- FeGa2Se4 (I-4): r²SCAN mean atomic volume 24.4 A^3/atom
- In7Cs2Sb (P4mm): r2SCAN+rVV10 mean atomic volume 32.3 A^3/atom
- VMg2BiO6 (Pnma): r²SCAN mean atomic volume 13.2 A^3/atom
- Ni3Sn-type InTi3: r²SCAN mean atomic volume 18.0 A^3/atom
- Nb4BeC2 (C2/m): r²SCAN mean atomic volume 13.4 A^3/atom
- Cs3OCl (Pnma): r²SCAN mean atomic volume 34.7 A^3/atom [measured: volume = 34.30 Å³/atom (diffraction)]
- Cu3Au-type ZnPt3: r²SCAN mean atomic volume 14.8 A^3/atom [measured: volume = 14.75 Å³/atom (diffraction)]
- Hf2Rh5Sn (Pbam): r²SCAN mean atomic volume 15.8 A^3/atom
- CuPrSb2 (P4/nmm): r2SCAN+rVV10 mean atomic volume 24.1 A^3/atom
- Al3Hf3N (Fd-3m): r²SCAN mean atomic volume 15.9 A^3/atom
- Ca3Al3GeTaO12 (Ia-3): HSE mean atomic volume 11.4 A^3/atom
- wurtzite-stannite copper cadmium germanium selenide: r2SCAN+rVV10 mean atomic volume 22.8 A^3/atom